First-principles data

crystal	symmetry	system	method	remark	result	expt.
KLiSn4Cl10	I422	-	revTPSS	-	electron effective mass m* 0.58 m0	-
Cd2Hg2SSe2Te	Amm2	-	HSE06	doubtful: the gap is so narrow that the bands may be inverted	electron effective mass m* 0.05 m0	-
Cd6SnSiNF	No. 216	-	LDA	without LO-TO splitting	highest Γ-point phonon frequency 399 cm^-1	-
C4H11NO2Se	No. 31	-	rev-vdW-DF2	-	electron effective mass m* 1.03 m0	-
alpha-germanium telluride	No. 160	-	HSE06	-	volume 27 Å³/atom	GeTe (Fm-3m): volume 27.27 Å³/atom (diffraction)
LuAsO3	R3m	-	HSE06	doubtful: two programs disagree under PBEsol	electron effective mass m* 0.83 m0	-
CaMn2P2	No. 139	spins alternating (110) planes	r²SCAN	-	theoretical VBM–CBM gap 0.0 eV	-
C8H18N2O4	C2/m	at 2 GPa	evGW0@r2SCAN	-	theoretical min. direct gap 8.486 eV	-
V5S4Se6	P3m1	-3.6% uniaxial strain along [1-100]	r2SCAN+D3(BJ)	-	theoretical VBM–CBM gap 0.0 eV	-
Ti5Cu6Al	No. 71	+0.8% biaxial strain in the (010) plane	r²SCAN	-	distance from Ti to its farthest first-shell neighbor 3.194 Å; (010) out-of-plane strain -1.040 %	-
Mg4IrPtAl2	P-6m2	-	PBEsol	doubtful: two programs disagree under PBEsol	193 nm refractive index 1.202	-
In3GaAl2As6	No. 21	-	SCAN0	-	theoretical min. direct gap 1.866 eV	-